With DFT-HSE06, we obtain for neutral antisite phosphorus on the gallium sublattice (site 2 of 3) in tetragonal gallium aluminum phosphide Ga<sub>5</sub>AlP<sub>6</sub> (space group P-4m2, No. 115) (48-atom supercell) a computed width of the largest electronic gap close to E<sub>F</sub> of 0.915 eV and a computed energy gap between occupied and unoccupied states of 0.000 eV.

Calculations on Sn substituting for Ta (site 2 of 2) in Ta3N5 (space group Cmcm) (8.33% Sn) with DFT-HSE06 yield a computed width of the largest electronic gap close to E<sub>F</sub> of 2.346 eV and a computed energy gap between occupied and unoccupied states of 0.000 eV.

Calculations on a bromine atom occupying a chlorine lattice site (site 1 of 2) in tetragonal ReRb<sub>2</sub>FCl<sub>5</sub> (space group I4mm, No. 107) (1/20 substitution) with DFT-HSE06 yield a computed width of the largest electronic gap close to E<sub>F</sub> of 2.807 eV, a computed energy gap between occupied and unoccupied states of 2.807 eV, a total magnetic moment per cell of 12 Bohr magnetons and a largest local spin magnetic moment μ<sub>spin</sub> of 1.662 Bohr magnetons.

With DFT-PBEsol, we obtain for neutral interstitial fluorine in ferroelectric NbLiO<sub>3</sub> (40-atom supercell) a computed width of the largest electronic gap close to E<sub>F</sub> of 1.837 eV and a computed energy gap between occupied and unoccupied states of 0.689 eV. Measurements on undoped NbLiO3 (R3c) find a band gap of 3.88 eV (UV absorption edge).

With DFT-HSE06, we obtain for P substituting for Ge (site 2 of 2) in GeSi3 (space group P31m) (5.56% P) a computed width of the largest electronic gap close to E<sub>F</sub> of 0.761 eV and a computed energy gap between occupied and unoccupied states of 0.000 eV.

With HISS, we obtain for wurtzite InAs a computed width of the largest electronic gap close to E<sub>F</sub> of 0.925 eV and a computed energy gap between occupied and unoccupied states of 0.925 eV. Experiment gives InAs (wurtzite, P63mc) a band gap of 0.44 eV (nanostructure, 300 K, polarized photocurrent spectroscopy).

With DFT-HSE06, we obtain for a neutral vacancy on the copper sublattice in cubic lithium copper titanium telluride LiCu<sub>3</sub>TiTe<sub>4</sub> (space group P-43m, No. 215) (36-atom supercell) a computed width of the largest electronic gap close to E<sub>F</sub> of 1.677 eV and a computed energy gap between occupied and unoccupied states of 0.000 eV. Experimentally, undoped LiCu3TiTe4 (P-43m) has a band gap of 1.34 eV (powder, diffuse reflectance).

With DFT-HSE06, we obtain for tetragonal ZnGdAsO (space group P4/nmm, No. 129) a computed width of the largest electronic gap close to E<sub>F</sub> of 1.750 eV, a computed energy gap between occupied and unoccupied states of 1.750 eV and a largest local spin magnetic moment μ<sub>spin</sub> of 6.930 Bohr magnetons.

Calculations on neutral antisite gallium on the phosphorus sublattice (site 3 of 3) in orthorhombic Ga<sub>3</sub>P<sub>2</sub>As (space group C222, No. 21) (24-atom supercell) with DFT-HSE06 yield a computed width of the largest electronic gap close to E<sub>F</sub> of 0.821 eV and a computed energy gap between occupied and unoccupied states of 0.000 eV.

With HSE06+D3(BJ), we obtain for a neutral vacancy on the indium sublattice (site 3 of 5) in trigonal GaIn<sub>5</sub>Se<sub>4</sub>S<sub>2</sub> (space group P3m1, No. 156) (36-atom supercell) a computed width of the largest electronic gap close to E<sub>F</sub> of 0.370 eV and a computed energy gap between occupied and unoccupied states of 0.000 eV.

With r²SCANh, we obtain for a neutral vacancy on the scandium sublattice (site 3 of 3) in orthorhombic yttrium scandium indium nitride Y<sub>2</sub>Sc<sub>3</sub>InN<sub>6</sub> (space group Pmm2, No. 25) (24-atom supercell) (remark: doubtful: the moment doesn't fit the electron count, so bands are partly filled on this k-mesh) a computed width of the largest electronic gap close to E<sub>F</sub> of 1.281 eV, a computed energy gap between occupied and unoccupied states of 0.000 eV, a total magnetic moment per cell of 1.5 Bohr magnetons and a largest local spin magnetic moment μ<sub>spin</sub> of 0.425 Bohr magnetons.

Calculations on a neutral vacancy on the gallium sublattice (next to 2 P and 2 Sb) in monoclinic Al<sub>4</sub>Ga<sub>3</sub>P<sub>3</sub>Sb<sub>4</sub> (space group Cm, No. 8) (42-atom supercell) with DFT-r2SCAN yield a computed width of the largest electronic gap close to E<sub>F</sub> of 0.760 eV and a computed energy gap between occupied and unoccupied states of 0.000 eV.

Calculations on a neutral vacancy on the phosphorus sublattice in monoclinic rubidium sodium copper phosphide RbNaCuP (space group P2<sub>1</sub>/m, No. 11) (32-atom supercell) with DD-r²SCANH yield a computed width of the largest electronic gap close to E<sub>F</sub> of 0.859 eV and a total magnetic moment per cell of 1 Bohr magnetons.

Calculations on neutral antisite selenium on the tellurium sublattice (site 1 of 2) in tetragonal Pb<sub>6</sub>SSe<sub>3</sub>Te<sub>2</sub> (space group P4mm, No. 99) (24-atom supercell) with rev-vdW-DF2 yield a computed width of the largest electronic gap close to E<sub>F</sub> of 0.402 eV and a computed energy gap between occupied and unoccupied states of 0.402 eV.

With DFT-HSE06, we obtain for monoclinic scandium thallium bismuth selenide ScTl<sub>2</sub>BiSe<sub>4</sub> (space group P2/m, No. 10) a computed width of the largest electronic gap close to E<sub>F</sub> of 0.838 eV and a computed energy gap between occupied and unoccupied states of 0.838 eV.

Calculations on monoclinic barium silver chromium telluride BaAgCrTe<sub>3</sub> (space group P2<sub>1</sub>/m, No. 11) with r²SCANh (remark: doubtful) yield a computed width of the largest electronic gap close to E<sub>F</sub> of 0.567 eV and a computed energy gap between occupied and unoccupied states of 0.567 eV.

Calculations on a neutral vacancy on the oxygen sublattice in trigonal strontium osmium oxide Sr<sub>2</sub>OsO<sub>6</sub> (space group P-3, No. 147) (27-atom supercell) with DFT-HSE06 (remark: doubtful) yield a computed width of the largest electronic gap close to E<sub>F</sub> of 0.752 eV.

With CAM-B3LYP, we obtain for rhombohedral La<sub>2</sub>MgSiO<sub>6</sub> (space group R-3, No. 148) a computed width of the largest electronic gap close to E<sub>F</sub> of 8.758 eV and a computed energy gap between occupied and unoccupied states of 8.758 eV.

Calculations on neutral antisite silicon on the tin sublattice (4-fold site) in monoclinic Sn<sub>3</sub>Ge<sub>2</sub>SiN<sub>8</sub> (space group Cm, No. 8) (28-atom supercell) with DFT-HSE06 yield a computed width of the largest electronic gap close to E<sub>F</sub> of 1.802 eV and a computed energy gap between occupied and unoccupied states of 1.802 eV.

Calculations on a silicon atom occupying a bismuth lattice site in tetragonal zircon VBiO<sub>4</sub> (1/6 substitution) with DFT-r2SCAN yield a computed width of the largest electronic gap close to E<sub>F</sub> of 1.745 eV and a computed energy gap between occupied and unoccupied states of 0.908 eV.

With DFT-HSE06, we obtain for an antimony atom occupying a tellurium lattice site (site 1 of 3) in monoclinic Zn<sub>4</sub>CdSe<sub>2</sub>Te<sub>3</sub> (space group Cm, No. 8) (x_Sb = 5.56%) a computed width of the largest electronic gap close to E<sub>F</sub> of 1.422 eV and a computed energy gap between occupied and unoccupied states of 0.000 eV.

Calculations on a rubidium atom occupying a sodium lattice site (site 1 of 2) in monoclinic sodium magnesium bismuth oxide Na<sub>3</sub>Mg<sub>2</sub>BiO<sub>6</sub> (space group C2/m, No. 12) (1/12 substitution) with DSH+SOC (remark: doubtful) yield a computed width of the largest electronic gap close to E<sub>F</sub> of 5.016 eV.

With optB88-vdW, we obtain for a neutral vacancy on the oxygen sublattice (next to 2 Mg and 2 Zn) in tetragonal magnesium zinc oxide MgZn<sub>2</sub>O<sub>3</sub> (space group I-4m2, No. 119) (30-atom supercell) a computed width of the largest electronic gap close to E<sub>F</sub> of 2.107 eV and a computed energy gap between occupied and unoccupied states of 2.107 eV. In the lab, MgZn2O3 (alloy, P63mc) shows a band gap of 3.99 eV (film, optical transmission).

Calculations on a carbon atom occupying an oxygen lattice site (4-fold site) in M'-TaGdO<sub>4</sub> (1/16 substitution) with DFT-HSE06 yield a computed width of the largest electronic gap close to E<sub>F</sub> of 3.332 eV, a computed energy gap between occupied and unoccupied states of 3.332 eV, a total magnetic moment per cell of 28 Bohr magnetons and a largest local spin magnetic moment μ<sub>spin</sub> of 6.941 Bohr magnetons.